Simulation summary

We ran HSE06 on hexagonal NbIrSi (niobium iridium silicide) (space group P-62m) (remark: doubtful: it includes the strain energy of another functional's geometry) and found that its energy of formation is -0.92 eV/atom.
When rhombohedral In4Ga3P5Bi2 (space group R3m) is calculated with PET-OMat-S (machine-learned potential), the energy of formation is 0.01 eV/atom.
When rhombohedral InGaSe3 (indium gallium selenide) (space group R3m) is calculated with optB88-vdW (remark: doubtful: it includes the strain energy of another functional's geometry), the energy of formation is -0.47 eV/atom.
We ran MACE-MPA-0 (machine-learned potential) on monoclinic Zr4AsSe5 (space group C2/m) and found that its energy of formation is -1.30 eV/atom.
We ran LDA on monoclinic CoTeCl (space group P2_1/m) (remark: doubtful: it includes the strain energy of another functional's geometry) and found that its energy of formation is -0.46 eV/atom.
When YIG (yttrium iron garnet) is calculated with r2SCAN, the energy of formation is -2.48 eV/atom. In the lab, it shows a formation enthalpy of -4980 kJ/mol, or -2.58 eV/atom (cubic garnet, powder, 298 K, oxide melt drop solution calorimetry).
We ran rev-vdW-DF2 on monoclinic TiHf2S5Se (space group Cm) and found that its energy of formation is -1.58 eV/atom.
We ran r²SCAN+D3(BJ) on monoclinic TiSn4S8Se2 (space group C2/m) and found that its energy of formation is -0.71 eV/atom.
We ran HSE06 on tetragonal Au-Ni compound Au3Ni5 (space group I-4m2) (magnetic ordering: ferromagnetic) (remark: doubtful: it includes the strain energy of another functional's geometry) and found that its energy of formation is -0.04 eV/atom.
When A15 V3Pd (space group Pm-3n) is calculated with LDA, the energy of formation is -0.16 eV/atom.
When monoclinic AgCuS6 (silver copper sulfide) (space group C2/m) is calculated with r²SCAN+rVV10, the energy of formation is -0.10 eV/atom.
We ran r²SCAN+SOC on tetragonal MoV2N (molybdenum vanadium nitride) (space group P4/nmm) and found that its energy of formation is -0.42 eV/atom.
When YTiAu6 (space group P1) (P1 order with 67% unlike pairs) is calculated with PET-OMat-S (machine-learned potential), the energy of formation is -0.53 eV/atom.
We ran HSE06 on cubic Ti-Ta-Mo-Co compound TiTaMoCo (space group F-43m) and found that its energy of formation is -0.13 eV/atom.
We ran r2SCAN on CaHfNb2O8 (space group I-4m2) and found that its energy of formation is -3.18 eV/atom.
We ran PBEsol on Sc4PtNi2Sn (space group R-3m) and found that its energy of formation is -0.71 eV/atom.
When L21 MnPd2Sn is calculated with MS2 (remark: doubtful: it includes the strain energy of another functional's geometry), the energy of formation is -0.51 eV/atom.
We ran HSE06 on tetragonal SrMgCdSi2 (strontium magnesium cadmium silicide) (space group P4_2/mmc) (remark: doubtful: it includes the strain energy of another functional's geometry) and found that its energy of formation is -0.29 eV/atom.
We ran SCAN+rVV10 on rhombohedral HfZr3SnO10 (hafnium zirconium tin oxide) (space group R3m) (remark: doubtful: it includes the strain energy of another functional's geometry) and found that its energy of formation is -3.41 eV/atom.
We ran PET-OMat-S (machine-learned potential) on Ti2RhNiAg2Al2 (space group F222) and found that its energy of formation is -0.31 eV/atom.
We ran AM05 on δ-Pd2Al3 (space group P-3m1) and found that its energy of formation is -0.75 eV/atom.
We ran PBEsol on trigonal RbCrSe2O8 (space group P-3) and found that its energy of formation is -1.21 eV/atom.
We ran MACE-MPA-0 (machine-learned potential) on Cu3Ir4 (space group I4/mmm) and found that its energy of formation is 0.08 eV/atom.
When orthorhombic Co6HfTaTiSi6 (space group Fmm2) is calculated with r2SCAN, the energy of formation is -0.56 eV/atom.